First-principles data

| formula | space group | system | theory | result | observed |
|---|---|---|---|---|---|
| half-Heusler ZrNiSn | F-43m | - | PBEsol | density 7.978 g/cm³; mean distance to the nearest neighbour 2.628 Å; lattice constant a 6.070 Å; mean distance from the Zr site to its 4 nearest neighbours 2.628 Å | density = 7.81 g/cm³ (MgAgAs type, X-ray density, X-ray powder diffraction), a = 6.115 Å (powder X-ray diffraction) |
| antifluorite lithium selenide | - | -1.6% strain applied along the [001] axis | PBEsol | density 2.960 g/cm³; mean distance to the nearest neighbour 2.567 Å; shortest distance from Se to its first shell of neighbours 2.567 Å; longest distance from Se to its first shell of neighbours 2.567 Å; mean transverse strain 0.349 % | unstrained Li2Se (fluorite, Fm-3m): density = 2.83 g/cm³ (X-ray) |
| Heusler ScPd2Al | Fm-3m, cubic | - | PBEsol | density 7.540 g/cm³; mean distance to the nearest neighbour 2.731 Å; lattice constant a 6.307 Å; mean distance from the Al site to its 8 nearest neighbours 2.731 Å | - |
| Nb2CAs MAX phase | - | - | PBEsol | density 8.070 g/cm³; mean distance to the nearest neighbour 2.323 Å; lattice constant a 3.302 Å; lattice constant c 11.89 Å; mean distance from the As site to its 6 nearest neighbours 2.656 Å | density = 8.025 g/cm³ (theoretical density from lattice parameters), a = 3.324 Å (powder, X-ray diffraction) |
| rock salt zirconium nitride | - | biaxially strained by -2% in the (001) plane | PBEsol | density 7.654 g/cm³; mean distance to the nearest neighbour 2.231 Å; shortest distance from Zr to its first shell of neighbours 2.231 Å; longest distance from Zr to its first shell of neighbours 2.294 Å; strain normal to the (001) plane 0.790 % | unstrained ZrN (NaCl type, Fm-3m): density = 7.349 g/cm³ (X-ray density) |
| La6AlInN2 | Fm-3m, cubic | - | PBEsol | density 6.484 g/cm³; mean distance to the nearest neighbour 2.732 Å; lattice constant a 10.09 Å; mean distance from In to its 12 nearest neighbours 3.568 Å; mean distance from Al to its 12 nearest neighbours 3.568 Å | - |
| HfTaC2 | P4/nmm, tetragonal | m/n superlattice, m = 2, n = 2 | PBEsol | density 13.81 g/cm³; mean distance to the nearest neighbour 2.218 Å; lattice constant a 3.196 Å; lattice constant c 9.026 Å; mean distance from Ta to its 6 nearest neighbours 2.244 Å; mean distance from Hf to its 6 nearest neighbours 2.275 Å | Ta0.5Hf0.5C (alloy, rock salt, Fm-3m): density = 13.6 g/cm³ (X-ray diffraction) |
| cubic K3Bi | Fm-3m | - | r2SCAN | density 3.398 g/cm³; mean distance to the nearest neighbour 3.727 Å; lattice constant a 8.607 Å; mean distance from the Bi site to its 8 nearest neighbours 3.727 Å | a = 8.805 Å (BiF3 type, high-temperature phase, above 673 K); K3Bi (P63/mmc): density = 2.98 g/cm³ |